First-principles data

[revTPSS] AlN (aluminum nitride), (10-10) facet, film thickness 8.1 Å (remark: doubtful: it includes the strain energy of another functional's geometry): E_surf = 2.29 J/m²
[r2SCAN+rVV10] CdCl2-type CoCl2 (R-3m), two-dimensional structure, 3 ML: nearest-neighbor distance averaged over all atoms = 2.426 Å, z_max − z_min of the atomic positions = 14.14 Å, average spacing between adjacent layers = 5.740 Å
[GGA-PBEsol] VTaC2 (P4/mmm), (110) surface, 4.4 Å film: E_vac − E_F = 3.70 eV
[r2SCAN+rVV10] (001) anti-rutile Ti2N surface, film thickness 4.5 Å (remark: doubtful: it includes the strain energy of another functional's geometry): E_surf = 3.09 J/m²
[GGA-PBEsol] K2PdO2 (potassium palladium oxide) (Immm), (010) facet, film thickness 5.3 Å: E_vac − E_F = 1.67 eV
[GGA-PBEsol] MgO (magnesium oxide), oxygen-site chlorine, 1/16 substitution (remark: doubtful): total magnetization of the cell = 0.219 μB, largest on-site spin moment = 0.004 μB
[MACE-MPA-0+D3(BJ) (machine-learned potential)] ZnCdP2O7 (C2): enthalpy of formation = -2.14 eV atom⁻¹
[PBE0@PBE] CdTe (cadmium telluride), (110) facet, film thickness 4.7 Å: IP = 6.25 eV; vs experimental value: ionisation energy = 5.78 eV ((110) face, photothreshold)
[r²SCAN] AgPt intermetallic (P4/mmm): bulk elastic modulus = 173 GPa
[r²SCAN] PdNiGe2 (palladium nickel germanide), slab model of the (100) surface, about 9 Å thick, orientation given in the ordered crystal's axes, with cobalt in place of the outermost nickel: density of states within about 0.2 eV of the Fermi energy = 0.494 states/eV per atom
[GGA-PBEsol] (11-20) GeSiCSn surface (R3m), film thickness 11.2 Å: density of states within about 0.2 eV of the Fermi energy = 0.175 states/eV per atom
[PET-OMat-S (machine-learned potential)] (11-20) ScH2Cl surface (P6/mmm), film thickness 3.6 Å: E_surf = 0.36 J/m²
[GLLB-SC] Ge2Bi3SbTe8 (Pm): hole effective mass m_h* harmonically averaged over directions = 0.096 mₑ
[PBE0@PBE] GaInO3 (gallium indium oxide) (R3c): calculated VBM–CBM gap = 3.72 eV; vs experimental value: GaInO3 (β-Ga2O3 type, C2/m): band gap = 3.3 eV (approximate)
[PBE+D3(BJ)] (110) Au surface (Im-3m), film thickness 11.5 Å (remark: doubtful: it includes the strain energy of another functional's geometry): E_surf = 1.40 J/m²; vs experimental value: Au (Fm-3m): mean surface energy = 1.41 J/m² (near melting point)
[PET-MAD-S 1.6 (machine-learned potential)] Cs2SnPbI6 (cesium tin lead iodide) (P4/mmm): mean atomic volume = 49.7 Å³/atom
[HSE06@PBE] BaSnS2 (barium tin sulfide), slab model of the (010) surface, approximately 12 Å thick, with Pb on the outermost Ba sites: IP = 5.30 eV
[r²SCAN] (111) cubic Mg2Ge surface, film thickness 7.3 Å: E_surf = 0.66 J/m²
[GGA-PBE] HfTi2N3 (P-3m1), neutral B interstitial, 24-atom cell: density of states within about 0.4 eV of the Fermi energy = 0.383 states/eV per atom
[revPBE] Sr2NbPbO6 (strontium niobium lead oxide) (P4/mmm): density of states within about 0.4 eV of the Fermi energy = 0.099 states/eV per atom
[r²SCAN] LaB6 (lanthanum boride) (Pm-3m): mean atomic volume = 10.2 Å³/atom; vs experimental value: volume = 10.26 Å³/atom (diffraction)
[LDA] NaLiTa2O6 (R3): volumetric mass density = 7.029 g/cm3, nearest-neighbor distance averaged over all atoms = 1.971 Å, lattice constant a = 5.243 Å, lattice constant c = 14.52 Å, Ta–neighbour distance averaged over the 6 closest atoms = 1.992 Å
[HSE03] (11-20) C2Si surface (P3m1), film thickness 8.8 Å: electron affinity = 4.74 eV
[MACE-MPA-0 (machine-learned potential)] NbVN2 (niobium vanadium nitride) (P3m1), (11-20) facet, film thickness 7.7 Å: E_surf = 1.26 J/m²